InOF (indium oxyfluoride) (Fddd), +6.75% shear, axes [100] and [010] / vdW-DF-C09 / frequency of the lowest Γ-point optical mode (negative values denote imaginary frequencies): -94.52 cm-1
TaNbC2 (P-6m2), at 5 GPa / PET-OMAD-S (machine-learned potential) / frequency of the lowest Γ-point optical mode (negative values denote imaginary frequencies): 175.3 cm-1
Nb3Mo2CN4 (Amm2) / SevenNet-0 (machine-learned potential) / frequency of the lowest Γ-point optical mode (negative values denote imaginary frequencies): 81.66 cm-1
NbWS4, atomically thin sheet, biaxial in-plane strain ε = +1.6% / r2SCAN meta-GGA / frequency of the lowest Γ-point optical mode (negative values denote imaginary frequencies): 132.3 cm-1
CuAu-ordered GaAlAs2 (P-4m2), +2% equibiaxial strain in (001) / DFT-LDA / frequency of the lowest Γ-point optical mode (negative values denote imaginary frequencies): 83.84 cm-1
BiSbN2Cl2 (Cmmm) / SevenNet-l3i5 (machine-learned potential) / frequency of the lowest Γ-point optical mode (negative values denote imaginary frequencies): 39.22 cm-1
beta-nickel monoaluminide, -1.6% equibiaxial strain in (110) / DFT (PBEsol) / frequency of the lowest Γ-point optical mode (negative values denote imaginary frequencies): 296.4 cm-1
La2NiZnSe6 (R-3) / PET-OMAD-S (machine-learned potential) / frequency of the lowest Γ-point optical mode (negative values denote imaginary frequencies): 52.37 cm-1
MgMnTi4O8 (F-43m) / MACE-MPA-0 (machine-learned potential) / frequency of the lowest Γ-point optical mode (negative values denote imaginary frequencies): 103.2 cm-1
orthorhombic BaI2 (Pnma), +4.5% biaxial strain in the (001) plane / DFT (PBEsol) / frequency of the lowest Γ-point optical mode (negative values denote imaginary frequencies): 20.86 cm-1
LiMg2Pt (Fm-3m), -1% biaxial strain in the (001) plane / DFT (PBEsol) / frequency of the lowest Γ-point optical mode (negative values denote imaginary frequencies): 165.3 cm-1
rutile germanium dioxide, +1.6% [100] uniaxial strain / SevenNet-l3i5 (machine-learned potential) / frequency of the lowest Γ-point optical mode (negative values denote imaginary frequencies): 160.2 cm-1
Y2InAlN4 (P2/m) / r2SCAN meta-GGA / frequency of the lowest Γ-point optical mode (negative values denote imaginary frequencies): -90.30 cm-1
NiMoP2 (P63/mmc), +2.4% uniaxial strain along [0001], other dimensions held / DFT (PBE) / frequency of the lowest Γ-point optical mode (negative values denote imaginary frequencies): 109.5 cm-1
YInN2 (R-3m) / DFT (PBEsol) / frequency of the lowest Γ-point optical mode (negative values denote imaginary frequencies): 109.5 cm-1
MgCr4O8 (F-43m) / MACE-MPA-0 (machine-learned potential) / frequency of the lowest Γ-point optical mode (negative values denote imaginary frequencies): 117.2 cm-1
LiBiO3 (lithium bismuthate) (R3c) / MACE-MPA-0 (machine-learned potential) / frequency of the lowest Γ-point optical mode (negative values denote imaginary frequencies): 114.4 cm-1
LuYO3 (P3m1) / DFT (PBE) / frequency of the lowest Γ-point optical mode (negative values denote imaginary frequencies): 117.1 cm-1
Ba2H3NO6 (P-62m) / DFT (PBEsol) / frequency of the lowest Γ-point optical mode (negative values denote imaginary frequencies): -47.36 cm-1 / average high-frequency dielectric constant: 2.979 / long-wavelength refractive index n_∞ averaged over polarisation directions: 1.726 / birefringence n_∥ − n_⊥ relative to the optic axis: -0.052 [expt.: size of the birefringence 0.08 (at 589.6 nm, retardation in a polarizing microscope)]
TaNbRu2 (P4/mmm), -3.6% biaxial strain parallel to (001), zero out-of-plane strain / PET-OMat-S (machine-learned potential) / frequency of the lowest Γ-point optical mode (negative values denote imaginary frequencies): 114.9 cm-1
IrCo7Si4 (Pmm2) / PET-OMat-S (machine-learned potential) / frequency of the lowest Γ-point optical mode (negative values denote imaginary frequencies): -122.6 cm-1
HfTiNi2Sn2 (Pmn21) / PET-MAD-S 1.6 (machine-learned potential) / frequency of the lowest Γ-point optical mode (negative values denote imaginary frequencies): 77.54 cm-1
Si3Ge3N8 (R3) / PET-MAD-S 1.6 (machine-learned potential) / frequency of the lowest Γ-point optical mode (negative values denote imaginary frequencies): 177.6 cm-1
SnO2 (tin dioxide) (P42/nmc) / CHGNet 0.3.0 (machine-learned potential) / frequency of the lowest Γ-point optical mode (negative values denote imaginary frequencies): -128.2 cm-1